Calculated properties

## ordered Hg₀.₇₅Zn₀.₂₅Se₀.₅Te₀.₅(11-20) slab (R3m), 11.0 Å thick film
HISS results
remark: doubtful: it includes the strain energy of another functional's geometry
surface energy: 0.12 J/m²

## ordered W₀.₅Mo₀.₅Ge₀.₅Si₁.₅ (P4/mmm), neutral Si vacancy (V_{Si}) (next to 1 Mo, 5 Si and 4 W), 48-atom simulation cell
r2SCAN results
mean outward shift of the defect site's first shell of neighbours: -0.023 Å
largest shift of a host atom: 0.135 Å

## CuPdBaSi (R3m)
MS1 results
remark: doubtful: it includes the strain energy of another functional's geometry
energy of formation: -0.44 eV per atom

## spinel VMg₂O₄, substitutional Nb on the Mg site (Nb_{Mg}), sublattice concentration 1/8
HISS results
density of states within about 0.4 eV of the Fermi level: 0.089 states/eV per atom
spin polarisation near the Fermi level: 100 %
net spin moment of the cell: 7 μB
largest spin moment on one atom: 1.580 μB

## Al₃Cu₂Ni(1 1 0) slab (P4/mmm), 10.4 Å thick film
HSE03 results
remark: doubtful
density of states within about 0.2 eV of the Fermi level: 0.245 states/eV per atom

## NiV₄Ta (Cmmm)
r2SCAN-L results
density of states within about 0.4 eV of the Fermi level: 1.201 states/eV per atom

## cotunnite PbCl2 (Pnma)
LDA results
computed band gap: 2.91 eV
experiment: band gap = 4.86 eV (orthorhombic, 5 K, from n=1 and n=2 excitons, assumed hydrogenic, exciton series)

## GaNb₆Ti (Amm2), substitutional Al on the Ga site (Al_{Ga}), sublattice concentration 1/4
PET-MAD-S 1.6 (machine-learned potential) results
substitution energy: 0.12 eV

## Au2Zn3Sn2 (P63/mmc), Ga substituting for Au (11-fold site), 1 in 12
PBEsol results
remark: doubtful
substitution energy: 0.91 eV

## Co₅FeB₂ (P2₁)
PET-OMat-S (machine-learned potential) results
volume: 9.4 Å³ per atom

## YScN2 (C2/m), O substituting for N (next to 5 Sc and 1 Y), 1 in 16
r2SCAN results
lattice constant a: 10.49 Å
lattice constant b: 4.732 Å
lattice constant c: 9.360 Å
mean distance from the doped site to its 6 nearest neighbours: 2.377 Å
change in volume per atom: -0.368 %

## Cd₂OSe(1 0 0) slab (Cmc2₁), 5.6 Å thick film
r2SCAN results
computed band gap: 1.16 eV

## BaCa4Te2Se3 (Cm)
PBEsol results
remark: doubtful
mean electron mass: 0.37 electron masses

## MnCuSrSe₃(1 1 0) slab (Cmcm), 11.2 Å thick film
PBEsol results
surface energy: 0.47 J/m²

## In₃Ti₃Sc (P6₃/m)
PBEsol results
energy of formation: -0.23 eV per atom

## Ba3Sr2Ca (Cmmm), (100) surface, 6.6 Å film
PBEsol results
work function: 2.42 eV

## Ir₃Ca₅S₆O₆ (P-62m)
HSE06 results
remark: doubtful
energy of formation: -1.26 eV per atom

## ordered Sc₀.₆₂₅In₀.₃₇₅N (P2/m), neutral Sc vacancy (V_{Sc}) (site 2 of 4), 32-atom simulation cell
r2SCAN results
computed widest gap near the Fermi level: 2.149 eV
computed gap between filled and empty levels: 0.000 eV

## ordered Ba₀.₅Sr₀.₅SnSe₂ (P2/m), substitutional Ag on the Sn site (Ag_{Sn}) (site 1 of 2), sublattice concentration 1/8
WC results
remark: doubtful: it includes the strain energy of another functional's geometry
substitution energy: 1.67 eV

## diarsenic trioxide (As₂O₃) (C2)
r2SCAN+D3(BJ) results
volume: 16.7 Å³ per atom
experiment: As2O3 (P21/c): volume = 16.56 Å³/atom (diffraction)

## Ba3In2As3P (Cm)
SG4 results
remark: doubtful: it includes the strain energy of another functional's geometry
energy of mixing from Ba3In2As4 and Ba3In2P4 in the C2/m structure: 12.83 meV/atom

## AlGa₂PAs₂(0 1 0) slab (Imm2), 5.9 Å thick film
MS2 results
remark: doubtful: it includes the strain energy of another functional's geometry
surface energy: 0.78 J/m²

## AcBr₂I(0 0 1) slab (Cmcm), 9.5 Å thick film
HSE06 results
ionization potential: 7.37 eV

## NiPt₂Fe₃(1 1 0) slab (P4/mmm), 7.5 Å thick film
LDA results
computed band gap: 0.00 eV

## AlAu(0 0 1) slab (P4/nmm), 5.3 Å thick film
r2SCAN results
surface energy: 0.85 J/m²

## VTi₂Hf₂Se₁₀ (C2/m), isolated sheet, 2 monolayers
r2SCAN+D3(BJ) results
work function: 5.81 eV

## ordered K₁.₅Na₀.₅AuBi (Pm)
optB88-vdW results
remark: doubtful: it includes the strain energy of another functional's geometry
energy of formation: -0.46 eV per atom

## Pb₆SSe₄Te (P1), neutral S self-interstitial (Sᵢ), 36-atom supercell, referenced to the pure elements
HSE06 results
remark: doubtful: it includes the strain energy of another functional's geometry
defect formation energy: 1.31 eV

## PtSn₂HfSe₈ (P3m1), substitutional Ga on the Sn site (Ga_{Sn}) (site 1 of 2), sublattice concentration 1/6
HSE06+D3(BJ) results
computed gap between filled and empty levels: 0.000 eV

## ordered Sr₀.₅Ca₀.₅I₂ (P2/m), isolated sheet, 2 monolayers
LDA results
computed band gap: 3.71 eV

## barium acetylide (BaC₂) (C2/c)
PBEsol results
volume: 22.5 Å³ per atom

## AgNiRu₂ (Cmmm)
r2SCAN results
density of states within about 0.4 eV of the Fermi level: 1.350 states/eV per atom